First-principles data

low quartz (silica) / MACE-MPA-0 (machine-learned potential) / mean atomic volume: 13.4 Å3/atom; vs experimental value: volume = 12.56 Å³/atom (298 K, diffraction)
trigonal ordered InSe0.75S0.25 (space group #156) / GW (G0W0@PBE) / theoretical energy gap: 1.01 eV
trigonal ordered In0.75Sc0.25N (space group #156), constrained to the In3AlN4 lattice / DFT-PBEsol / hole eff. mass (directional harmonic avg.): 0.337 mₑ
In2Ga2SSe3 (space group P3m1), +1.5% uniaxial strain along [1-100] / r2SCAN+D4 / E(ε) − E(0): 1.350 meV per atom / applied uniaxial stress (σ > 0 for tension): 1.093 GPa
tetragonal SnRu2PbO6 (space group #123) / MACE-MPA-0 (machine-learned potential) (remark: without LO-TO splitting) / highest phonon wavenumber at q = 0 (without LO–TO splitting): 612 cm^-1
trigonal Al3B3N4As2 (space group #156), constrained to the Al3B3N4P2 lattice / revTPSS / density of states within about 0.4 eV of the Fermi energy: 0.123 states/eV per atom
wurtzite aluminum antimonide, uniaxial [0001] strain of -2.25%, laterally clamped / DFT-r2SCAN / theoretical minimum direct energy gap: 1.256 eV; vs experimental value: unstrained AlSb (F-43m): smallest direct gap = 2.22 eV
orthorhombic ordered W0.5Mo0.5Se2 (space group #59), under biaxial strain of -0.5% in the (010) plane / DFT-PBE / hole eff. mass (directional harmonic avg.): 0.880 mₑ
orthorhombic ordered Ta0.5Nb0.5N (space group #44) / DFT-PBE / Voigt–Reuss–Hill shear modulus: 245.3 GPa / Young's modulus (Voigt–Reuss–Hill average): 588.4 GPa / VRH Poisson's ratio: 0.200 / longitudinal sound speed in the polycrystalline material: 7.542 km/s / transverse sound velocity vt of the polycrystalline aggregate: 4.621 km/s
Al2Cu3 (space group R-3m), on the lattice of Co2Cu3 / DFT-PBE / density of states within about 0.2 eV of the Fermi energy: 0.274 states/eV per atom
half-Heusler SnPtMn, pressurized to 12 GPa / DFT-PBEsol / density of states within about 0.2 eV of the Fermi energy: 0.527 states/eV per atom / average Fermi velocity: 5.113 10⁵ m/s / spin polarization around the Fermi energy: -2.90 % / maximum atom-resolved spin moment: 3.316 Bohr magnetons; vs experimental value: SnPtMn (cubic half-Heusler, F-43m) at ambient pressure: ordered moment = 3.52 μB (for Mn, 2 K, powder neutron diffraction)
orthorhombic Al2NP (space group #26) / DFT-r2SCAN / softest optical mode frequency at q = 0 (negative if unstable): 149.8 cm^-1
trigonal AlB5N6 (space group #157) / DFT-PBE / mean atomic volume: 6.7 Å3/atom
iron(II) bromide (FeBr2), isolated sheet / RPBE / total magnetic moment per atom: 1.33 Bohr magnetons per atom
ZrWC2 (space group P-6m2) / DFT-r2SCAN / density of states within about 0.2 eV of the Fermi energy: 0.146 states/eV per atom
trigonal AlScSb2 (space group #156), pressurized to 4 GPa / GW (G0W0@PBEsol) / theoretical energy gap: 1.54 eV
wurtzite GaN (space group P63mc), +2.4% uniaxial strain along [1-100] / GFN1-xTB (tight binding) / softest optical mode frequency at q = 0 (negative if unstable): 96.27 cm^-1
orthorhombic InPt2As (space group #31) / rev-vdW-DF2 / formation energy from the elements: -0.31 eV atom⁻¹
3R-MoSSe / GFN1-xTB (tight binding) (remark: doubtful: it relaxed to a cell whose proportions differ from the given one's by over 8%) / average electron effective mass: 0.89 mₑ
wurtzite boron arsenide, under biaxial strain of +2% in the (0001) plane / DFT-PBE / out-of-plane strain ε⊥ for the (0001) orientation: -0.237 %
monoclinic Fe4GdSrO7 (space group #4) / PBE+U / mean atomic volume: 14.2 Å3/atom
InBNSb (space group P3m1) / SevenNet-0 (machine-learned potential) (remark: doubtful: it relaxed to a cell whose proportions differ from the given one's by over 8%) / formation energy from the elements: 0.05 eV atom⁻¹
trigonal TiSnTe4 (space group #164), pressurized to 4.5 GPa / r2SCAN+rVV10 / mean atomic volume: 27.1 Å3/atom
In2SSe2 (space group P-3m1), +2% biaxial strain in the (0001) plane / PBEsol+D3(BJ) (remark: doubtful: the gap is so narrow that the bands may be crossed or inverted) / theoretical minimum direct energy gap: 0.633 eV